DFT results

ordered Hf<sub>0.25</sub>Zr<sub>0.75</sub>N (space group P-3m1, no. 164), under an applied pressure of 12 GPa; PBEsol; volume: 11 Å³/atom
ZrTaC2 (space group P2/m); LAK; density of states within about 0.4 eV of the Fermi level: 0.246 states/eV per atom
B11 ZrAg, (100) plane strained biaxially by -1.5%; PBEsol; density of states within about 0.2 eV of the Fermi level: 0.565 states/eV per atom; mean Fermi velocity: 4.872 10⁵ m/s; energy relative to the unstrained cell: 3.929 meV/atom; mean in-plane stress, positive in tension: -2.170 GPa
silver vanadium titanium oxide (AgVTiO<sub>4</sub>) (space group Cmcm, no. 63); r2SCAN; magnetic moment: 0.0 μB/atom
SnGe<sub>6</sub>Pb (space group P3m1, no. 156), (0001) plane strained biaxially by +2.25%; LDA; strain normal to the (0001) plane: -1.235 %
PbGeCSe (space group R3m); LDA; density of states within about 0.2 eV of the Fermi level: 0.328 states/eV per atom; mean Fermi velocity: 8.516 10⁵ m/s
ordered In<sub>0.5</sub>Ga<sub>0.5</sub>Se (space group P6<sub>3</sub>mc, no. 186), (0001) plane strained biaxially by -0.5%; PET-OMat-S+D3(BJ) (machine-learned potential); energy relative to the unstrained cell: 0.381 meV/atom; mean in-plane stress, positive in tension: -0.465 GPa
ordered Ba<sub>0.5</sub>Ca<sub>0.5</sub>MnBi<sub>2</sub> (space group P4mm, no. 99), (100) plane strained biaxially by -1%; PBEsol (remark: not the ground state; doubtful); density of states within about 0.2 eV of the Fermi level: 0.656 states/eV per atom
AlB<sub>3</sub>N<sub>2</sub>P<sub>2</sub> (space group Pmm2, no. 25); rVV10 (remark: doubtful); density of states within about 0.2 eV of the Fermi level: 0.109 states/eV per atom
lead cadmium tin sulfide (PbCdSn<sub>2</sub>S<sub>4</sub>) (space group C2/m, no. 12), (100) plane strained biaxially by -2.25%; LDA; volume: 22 Å³/atom
molybdenum titanium niobium nitride (MoTi<sub>3</sub>NbN<sub>5</sub>) (space group I4mm, no. 107); LAK; volume: 10 Å³/atom
ordered Ge<sub>0.2</sub>Si<sub>0.8</sub> (space group Cm, no. 8); PBE; volume: 21 Å³/atom
Zr3Ti3In2C2 (space group Pmmm); PBE; formation energy: -0.6 eV/atom
PbO, sheet, +0.5% biaxial strain in its plane; MACE-MPA-0 (machine-learned potential) (remark: without LO-TO splitting); highest zone-center phonon: 408 cm-1
MgNbPBr (space group Pmm2, no. 25), keeping the MgVPBr lattice; PBEsol; density of states within about 0.2 eV of the Fermi level: 1.037 states/eV per atom; mean Fermi velocity: 1.953 10⁵ m/s
calcium tin lead oxide (Ca<sub>4</sub>SnPbO<sub>8</sub>) (space group P2/m, no. 10), (100) plane strained biaxially by -3%; mBJ (remark: doubtful); hole mass (harmonic mean over directions): 2.463 m_e
trigonal magnesium antimonide, +0.8% axial strain in the [0001] direction; PET-OMat-S (machine-learned potential) (remark: without LO-TO splitting); highest zone-center phonon: 237 cm-1
wurtzite aluminum nitride; PBEsol; lowest optical phonon at the zone centre (negative if imaginary): 235.8 cm⁻¹; mean electronic relative permittivity: 4.532; long-wavelength refractive index (mean over directions): 2.129; birefringence (extraordinary less ordinary index): 0.054 [experiment: electronic permittivity 4.6, refractive index 2.11 (at 1550 nm, 300 K)]
RbSrLaMoO<sub>6</sub> (space group F-43m, no. 216); PBE (remark: doubtful); hole mass (harmonic mean over directions): 2.072 m_e
HfZr3O8 (space group I-42m), +1.5% uniaxial strain along [110]; PET-OMat-S (machine-learned potential); energy relative to the unstrained cell: 1.701 meV/atom; uniaxial stress, positive in tension: 3.136 GPa
lanthanum iron scandium oxide (LaFeSc<sub>2</sub>O<sub>6</sub>) (space group I-42m, no. 121); PBE+U (remark: not the ground state); largest spin moment on one atom: 4.149 μB
Fe<sub>5</sub>B<sub>2</sub>P (space group I4/mcm, no. 140), (001) plane strained biaxially by +1.5%; PET-OMat-S (machine-learned potential); volume: 10 Å³/atom [experiment: unstrained Fe5B2P (I4/mcm): volume 9.70 Å³/atom (diffraction)]
NiCuAl intermetallic (space group F-43m, no. 216); PBEsol; lowest optical phonon at the zone centre (negative if imaginary): 204.4 cm⁻¹
rubidium lead iodide (RbPb<sub>2</sub>I<sub>5</sub>) (space group I4/mcm, no. 140), (110) plane strained biaxially by +1.5%; PET-MAD-S 1.6 (machine-learned potential); volume: 42 Å³/atom
tantalum phosphide (space group P-6m2, no. 187); WC; density of states within about 0.2 eV of the Fermi level: 0.152 states/eV per atom; mean Fermi velocity: 4.021 10⁵ m/s
Ca<sub>2</sub>WTeO<sub>8</sub> (space group I-4, no. 82), (100) plane strained biaxially by -1%; r2SCAN; volume: 13 Å³/atom
NbWS<sub>2</sub>Se<sub>2</sub>, ultrathin sheet, in-plane ε<sub>xx</sub> = ε<sub>yy</sub> = +3%; PBEsol; mean distance to the nearest neighbour: 2.469 Å; height between the outermost atoms: 3.167 Å; shortest distance from S to its first shell of neighbours: 2.412 Å; longest distance from S to its first shell of neighbours: 2.489 Å
Na4Br3Cl (space group Pm-3m); PBEsol; volume: 25 Å³/atom
wurtzite aluminum arsenide; LDA; elastic constant C13: 35.88 GPa; elastic constant C33: 155.0 GPa; elastic constant C44: 34.00 GPa; Poisson's ratio (Hill average): 0.265; Vickers hardness (empirical estimate): 6.276 GPa; longitudinal speed of sound in a polycrystal: 5.854 km/s [experiment: AlAs (F-43m): longitudinal speed of sound 5.7 km/s (approximate, derived from GaAs/AlAs superlattice line frequencies with elastic model, along growth axis, Raman folded acoustic phonons); AlAs (sphalerite, F-43m): microindentation hardness 500 kgf/mm²; AlAs (zincblende, F-43m): Poisson's ratio 0.3]
Pd<sub>3</sub>Au<sub>5</sub> intermetallic (space group P4mm, no. 99); PBE; formation energy: -0.1 eV/atom
Ga<sub>2</sub>AlAsSb<sub>2</sub> (space group P3m1, no. 156); PET-OMat-S (machine-learned potential) (remark: without LO-TO splitting); highest zone-center phonon: 307 cm-1
SrAl<sub>2</sub>Ga<sub>2</sub> intermetallic (space group P-3m1, no. 164); PET-MAD-S 1.6 (machine-learned potential); shear modulus (Hill average): 18.93 GPa; Young's modulus (Hill average): 49.79 GPa; elastic constant C11: 81.73 GPa; elastic constant C12: 31.31 GPa; elastic constant C13: 36.12 GPa; elastic constant C33: 47.38 GPa